Simulation summary

[HISS] Mg4CdZnO6 [P2/m]: calculated Eg^dir = 5.342 eV
[TM] Cs2PtI2Br2 [Pmm2]: calculated Eg^dir = 1.611 eV
[DD-RSH-CAM] MgZnO2 [P4/nmm]: calculated Eg^dir = 6.029 eV [measured: MgZnO2 (alloy, P63mc): band gap = 4.5 eV (film)]
[DFT-HSE06] In3Al4P3As4 [R3m]: calculated Eg^dir = 1.672 eV
[mTASK] Ca2PdSe [R-3m]: calculated Eg^dir = 1.015 eV
[r2SCAN+D3(BJ)] Ge2STe3 [Cm], +0.8% biaxial strain parallel to (001) (remark: doubtful: a label or description may not fit the structure that was computed): calculated Eg^dir = 0.373 eV
[evGW@r2SCAN] C2HgN2Se2 [P21/c]: calculated Eg^dir = 4.965 eV
[evGW0@r2SCAN] KRhSe2 [R-3m]: calculated Eg^dir = 1.737 eV
[M06] PbZnSe2 [I-42d]: calculated Eg^dir = 2.401 eV
[DFT-PBEsol] PbCaS2 [R-3m]: calculated Eg^dir = 1.609 eV
[DFT (LDA)] scheelite-type ScVO4 [I41/a]: calculated Eg^dir = 2.438 eV [measured: ScVO4 (I41/amd): optical gap = 3.49 eV (77 K, lowest band of the luminescence excitation spectrum)]
[DFT (LDA)] In3Al2P3As2 [R3m], under an applied pressure of 1.5 GPa: calculated Eg^dir = 0.726 eV
[DD-r2SCANH] ZrSHCl [R3m], -2.4% uniaxial strain parallel to [1-100]: calculated Eg^dir = 3.355 eV
[r2SCAN0+SOC] Sn4STe3 [R-3m] (remark: doubtful: the cells may be in different spin or electronic states, so their differences needn't come from the stated change): calculated Eg^dir = 0.211 eV
[MN15] Zn2SnGeP4 [I-4], sheared by +3.6% between the [100] and [001] axes: calculated Eg^dir = 3.091 eV
[GW (G₀W₀@PBE)] HgSb2Se2Cl2 [C2/m]: calculated Eg^dir = 1.719 eV
[DFT-r2SCAN] W2MoS6 [Cm], +1.2% biaxial strain parallel to (001): calculated Eg^dir = 1.558 eV
[DFT-HSE06] KLa2F7 [Cmmm]: calculated Eg^dir = 7.984 eV
[DFT-HSE06] SnSi2Ge3 [Cm], +1% biaxial strain parallel to (001): calculated Eg^dir = 1.203 eV, total energy per atom referenced to zero strain = 2.253 meV/atom, mean in-plane stress σ∥ (positive = tensile) = 1.504 GPa
[HSE12s] Cs2PbCl2At2 [I4/mmm], at 1.5 GPa: calculated Eg^dir = 2.832 eV
[r2SCAN+D3(BJ)-ATM] Mg2Cd4S3Se3 [P3m1], +2% biaxial strain parallel to (0001): calculated Eg^dir = 1.618 eV
[DFT-HSE06] NaKInGaF6 [F-43m], sheared by +3% between the [001] and [110] axes: calculated Eg^dir = 5.248 eV, total energy per atom referenced to zero strain = 0.615 meV/atom, shear stress τ = 0.450 GPa
[LC-ωPBE] KCd4Sb3 [P4/mmm]: calculated Eg^dir = 4.162 eV
[DFT-PBEsol] GeZr2TiO8 [Cmm2]: calculated Eg^dir = 2.143 eV
[GW (G₀W₀@r2SCAN)] LaZr2NbO8 [I-4]: calculated Eg^dir = 5.408 eV
[HSE06+D3] tetrafluorogermane [I-43m], under an applied pressure of 3 GPa: calculated Eg^dir = 8.174 eV
[GLLB-SC] CH4 [C2/c]: calculated Eg^dir = 13.13 eV
[LAK] Pb4SnS3Se2 [I4mm]: calculated Eg^dir = 0.378 eV
[DFT-r2SCAN] Li4RaSb2 [R-3m], +1% biaxial strain parallel to (0001): calculated Eg^dir = 1.495 eV
[AM05] magnesium metasilicate [C2/m], +2.4% biaxial strain parallel to (001): calculated Eg^dir = 4.555 eV [measured: unstrained MgSiO3 (enstatite, Pbca): band gap = 8.8 eV (300 K, normal-incidence specular reflectance)]
[HSE12s] Mg2Cd4ZnS7 [R3m]: calculated Eg^dir = 2.643 eV
[HISS+SOC] Ba2ReH7 [Cm], -1.6% biaxial strain in the (001) plane: calculated Eg^dir = 2.963 eV